Simulation summary

[r2SCAN shifted to the HSE06 gap with spin–orbit coupling] Zn5TeSe4 [R3m]: long-wavelength refractive index = 2.54, clamped-ion dielectric permittivity ε(∞) = 6.47, refractive index at 589 nm = 2.73, birefringence in the long-wavelength limit = 0.005, optical anisotropy Δn (589 nm) = 0.050, lowest photon energy with direct absorption coefficient α_dir ≥ 1 μm⁻¹ = 2.22 eV
[r2SCAN+rVV10 shifted to the HSE06 gap] NaAgCaCl4 [Imma, #74]: long-wavelength refractive index = 1.69, clamped-ion dielectric permittivity ε(∞) = 2.85, refractive index at 589 nm = 1.71, birefringence in the long-wavelength limit = 0.021, optical anisotropy Δn (589 nm) = 0.022, Abbe number (νd) = 42
[r2SCAN shifted to the HSE06 gap with spin–orbit coupling] Li2CaAt4 [C2/m]: long-wavelength refractive index = 2.18, clamped-ion dielectric permittivity ε(∞) = 4.75, refractive index at 589 nm = 2.32, birefringence in the long-wavelength limit = 0.015, optical anisotropy Δn (589 nm) = 0.020, lowest photon energy with direct absorption coefficient α_dir ≥ 1 μm⁻¹ = 2.84 eV
[r2SCAN shifted to the HSE06 gap] Mn3Ga2Cr12Se24 [I-4m2, #119]: long-wavelength refractive index = 3.10, clamped-ion dielectric permittivity ε(∞) = 9.62, refractive index at 589 nm = 3.80, birefringence in the long-wavelength limit = 0.008, optical anisotropy Δn (589 nm) = 0.009, lowest photon energy with direct absorption coefficient α_dir ≥ 1 μm⁻¹ = 1.45 eV
[r2SCAN shifted to the HSE06 gap] Rb2Li3AlO4 [Ibam]: long-wavelength refractive index = 1.64, clamped-ion dielectric permittivity ε(∞) = 2.69, refractive index at 589 nm = 1.66, birefringence in the long-wavelength limit = 0.021, optical anisotropy Δn (589 nm) = 0.024, Abbe number (νd) = 53
[r2SCAN shifted to the HSE06 gap] Na2Li2ZrSe4 [C2/m, #12]: long-wavelength refractive index = 2.49, clamped-ion dielectric permittivity ε(∞) = 6.21, refractive index at 589 nm = 2.64, birefringence in the long-wavelength limit = 0.203, optical anisotropy Δn (589 nm) = 0.219, lowest photon energy with direct absorption coefficient α_dir ≥ 1 μm⁻¹ = 1.71 eV
[r2SCAN shifted to the HSE06 gap] LaP5 [P2_1/m, #11]: long-wavelength refractive index = 3.25, clamped-ion dielectric permittivity ε(∞) = 10.6, refractive index at 589 nm = 3.81, birefringence in the long-wavelength limit = 0.189, optical anisotropy Δn (589 nm) = 0.066, lowest photon energy with direct absorption coefficient α_dir ≥ 1 μm⁻¹ = 1.38 eV
[r2SCAN shifted to the HSE06 gap] Sr2Sn [Fm-3m, #225]: long-wavelength refractive index = 3.15, clamped-ion dielectric permittivity ε(∞) = 9.94, refractive index at 589 nm = 3.74, lowest photon energy with direct absorption coefficient α_dir ≥ 1 μm⁻¹ = 0.92 eV, computed optical absorption onset relative to Eg = 0.01 eV, lowest photon energy with direct absorption coefficient α_dir ≥ 10 μm⁻¹ = 1.40 eV
[r2SCAN shifted to the HSE06 gap] Ag2GeF6 [P2_1/c, #14]: long-wavelength refractive index = 1.54, clamped-ion dielectric permittivity ε(∞) = 2.36, refractive index at 589 nm = 1.55, birefringence in the long-wavelength limit = 0.004, optical anisotropy Δn (589 nm) = 0.005, Abbe number (νd) = 67
[r2SCAN shifted to the HSE06 gap] Ra2EuBiO6 [R-3]: long-wavelength refractive index = 1.98, clamped-ion dielectric permittivity ε(∞) = 3.91, refractive index at 589 nm = 2.02, birefringence in the long-wavelength limit = 0.024, optical anisotropy Δn (589 nm) = 0.035, Abbe number (νd) = 29
[r2SCAN+rVV10 shifted to the HSE06 gap] Cd2TeS [R3m, #160]: long-wavelength refractive index = 2.56, clamped-ion dielectric permittivity ε(∞) = 6.54, refractive index at 589 nm = 2.67, birefringence in the long-wavelength limit = 0.002, optical anisotropy Δn (589 nm) = 0.142, lowest photon energy with direct absorption coefficient α_dir ≥ 1 μm⁻¹ = 0.94 eV
[r2SCAN+rVV10 shifted to the HSE06 gap] Cs2Ag2BaCl6 [C2/m, #12]: long-wavelength refractive index = 1.70, clamped-ion dielectric permittivity ε(∞) = 2.88, refractive index at 589 nm = 1.72, birefringence in the long-wavelength limit = 0.052, optical anisotropy Δn (589 nm) = 0.056, Abbe number (νd) = 38
[r2SCAN shifted to the HSE06 gap] OsO(PO4) [C2/c, #15]: long-wavelength refractive index = 2.65, clamped-ion dielectric permittivity ε(∞) = 7.02, refractive index at 589 nm = 3.77, birefringence in the long-wavelength limit = 1.343, optical anisotropy Δn (589 nm) = 3.089, lowest photon energy with direct absorption coefficient α_dir ≥ 1 μm⁻¹ = 1.98 eV
[r2SCAN+rVV10 shifted to the HSE06 gap] RbPaH2Cl8 [P-1, #2]: long-wavelength refractive index = 1.75, clamped-ion dielectric permittivity ε(∞) = 3.05, refractive index at 589 nm = 1.78, birefringence in the long-wavelength limit = 0.064, optical anisotropy Δn (589 nm) = 0.067, Abbe number (νd) = 29
[r2SCAN+rVV10 shifted to the HSE06 gap] Pb3SnTe4 [Pmn2_1, #31]: long-wavelength refractive index = 3.82, clamped-ion dielectric permittivity ε(∞) = 14.6, refractive index at 589 nm = 4.69, birefringence in the long-wavelength limit = 1.177, optical anisotropy Δn (589 nm) = 2.339, lowest photon energy with direct absorption coefficient α_dir ≥ 1 μm⁻¹ = 1.19 eV; vs lab value: Sn0.25Pb0.75Te (alloy, Fm-3m): electronic permittivity 38 (film, 300 K, infrared reflectivity)
[r2SCAN shifted to the HSE06 gap] La2GdSbO7 [Imma, #74]: long-wavelength refractive index = 1.96, clamped-ion dielectric permittivity ε(∞) = 3.86, refractive index at 589 nm = 2.00, birefringence in the long-wavelength limit = 0.017, optical anisotropy Δn (589 nm) = 0.018, Abbe number (νd) = 41
[r2SCAN shifted to the HSE06 gap] Li4NI [Pbcm]: long-wavelength refractive index = 2.01, clamped-ion dielectric permittivity ε(∞) = 4.06, refractive index at 589 nm = 2.13, birefringence in the long-wavelength limit = 0.023, optical anisotropy Δn (589 nm) = 0.029, Abbe number (νd) = 11
[r2SCAN shifted to the HSE06 gap] CaCu2SiS4 [I-42m, #121]: long-wavelength refractive index = 2.39, clamped-ion dielectric permittivity ε(∞) = 5.73, refractive index at 589 nm = 2.52, birefringence in the long-wavelength limit = 0.080, optical anisotropy Δn (589 nm) = 0.093, Abbe number (νd) = 15
[r2SCAN+rVV10 shifted to the HSE06 gap] SrCeBr6 [C2/m, #12]: long-wavelength refractive index = 1.94, clamped-ion dielectric permittivity ε(∞) = 3.76, refractive index at 589 nm = 2.10, birefringence in the long-wavelength limit = 0.028, optical anisotropy Δn (589 nm) = 0.053, lowest photon energy with direct absorption coefficient α_dir ≥ 1 μm⁻¹ = 2.56 eV
[r2SCAN shifted to the HSE06 gap] pyrochlore La2Ti2O7 [Fd-3m]: long-wavelength refractive index = 2.22, clamped-ion dielectric permittivity ε(∞) = 4.94, refractive index at 589 nm = 2.30, Abbe number (νd) = 22, lowest photon energy with direct absorption coefficient α_dir ≥ 1 μm⁻¹ = 4.45 eV, computed optical absorption onset relative to Eg = 0.02 eV
[r2SCAN+rVV10 shifted to the HSE06 gap] Tl3NpBr7 [Cm, #8]: long-wavelength refractive index = 2.16, clamped-ion dielectric permittivity ε(∞) = 4.66, refractive index at 589 nm = 2.52, birefringence in the long-wavelength limit = 0.072, optical anisotropy Δn (589 nm) = 0.381, lowest photon energy with direct absorption coefficient α_dir ≥ 1 μm⁻¹ = 2.04 eV
[r2SCAN shifted to the HSE06 gap] K3LiSiO4 [P2_1/c, #14]: long-wavelength refractive index = 1.58, clamped-ion dielectric permittivity ε(∞) = 2.48, refractive index at 589 nm = 1.59, birefringence in the long-wavelength limit = 0.005, optical anisotropy Δn (589 nm) = 0.005, Abbe number (νd) = 59
[r2SCAN shifted to the HSE06 gap] CsK2FeH6 [I4/mmm]: long-wavelength refractive index = 1.77, clamped-ion dielectric permittivity ε(∞) = 3.14, refractive index at 589 nm = 1.81, birefringence in the long-wavelength limit = 0.002, optical anisotropy Δn (589 nm) = 0.004, Abbe number (νd) = 27
[r2SCAN shifted to the HSE06 gap] Rb2PtF4 [P4/mmm, #123]: long-wavelength refractive index = 1.55, clamped-ion dielectric permittivity ε(∞) = 2.41, refractive index at 589 nm = 1.57, birefringence in the long-wavelength limit = 0.049, optical anisotropy Δn (589 nm) = 0.062, Abbe number (νd) = 45
[r2SCAN shifted to the HSE06 gap] Na2PbMgF6 [R3]: long-wavelength refractive index = 1.53, clamped-ion dielectric permittivity ε(∞) = 2.33, refractive index at 589 nm = 1.54, birefringence in the long-wavelength limit = 0.005, optical anisotropy Δn (589 nm) = 0.004, Abbe number (νd) = 44
[r2SCAN+U shifted to the HSE06 gap] Ba2PaWO6 [Fm-3m]: long-wavelength refractive index = 2.26, clamped-ion dielectric permittivity ε(∞) = 5.11, refractive index at 589 nm = 2.48, lowest photon energy with direct absorption coefficient α_dir ≥ 1 μm⁻¹ = 2.25 eV, computed optical absorption onset relative to Eg = 0.76 eV, lowest photon energy with direct absorption coefficient α_dir ≥ 10 μm⁻¹ = 2.84 eV
[r2SCAN+rVV10 shifted to the HSE06 gap] Sr3SbAs [P2_1/c, #14]: long-wavelength refractive index = 2.90, clamped-ion dielectric permittivity ε(∞) = 8.41, refractive index at 589 nm = 3.87, birefringence in the long-wavelength limit = 0.047, optical anisotropy Δn (589 nm) = 0.276, lowest photon energy with direct absorption coefficient α_dir ≥ 1 μm⁻¹ = 1.39 eV
[r2SCAN shifted to the HSE06 gap] 2H-GeSi: long-wavelength refractive index = 3.45, clamped-ion dielectric permittivity ε(∞) = 11.9, refractive index at 589 nm = 4.00, birefringence in the long-wavelength limit = 0.116, optical anisotropy Δn (589 nm) = 0.224, lowest photon energy with direct absorption coefficient α_dir ≥ 1 μm⁻¹ = 2.34 eV
[r2SCAN shifted to the HSE06 gap] AgPtPuO6 [P-31c, #163]: long-wavelength refractive index = 3.28, clamped-ion dielectric permittivity ε(∞) = 10.8, refractive index at 589 nm = 2.75, birefringence in the long-wavelength limit = 0.400, optical anisotropy Δn (589 nm) = 0.232, lowest photon energy with direct absorption coefficient α_dir ≥ 1 μm⁻¹ = 1.04 eV
[r2SCAN shifted to the HSE06 gap] K6BaO4 [P63mc]: long-wavelength refractive index = 1.73, clamped-ion dielectric permittivity ε(∞) = 3.01, refractive index at 589 nm = 1.78, birefringence in the long-wavelength limit = 0.001, optical anisotropy Δn (589 nm) = 0.001, Abbe number (νd) = 20
[r2SCAN+rVV10 shifted to the HSE06 gap] Cs3Mg2Br5Cl2 [I4/mmm, #139]: long-wavelength refractive index = 1.75, clamped-ion dielectric permittivity ε(∞) = 3.05, refractive index at 589 nm = 1.78, birefringence in the long-wavelength limit = 0.004, optical anisotropy Δn (589 nm) = 0.005, Abbe number (νd) = 37
[r2SCAN shifted to the HSE06 gap] CsLaGe2O6 [C2/c]: long-wavelength refractive index = 1.77, clamped-ion dielectric permittivity ε(∞) = 3.13, refractive index at 589 nm = 1.79, birefringence in the long-wavelength limit = 0.053, optical anisotropy Δn (589 nm) = 0.057, Abbe number (νd) = 47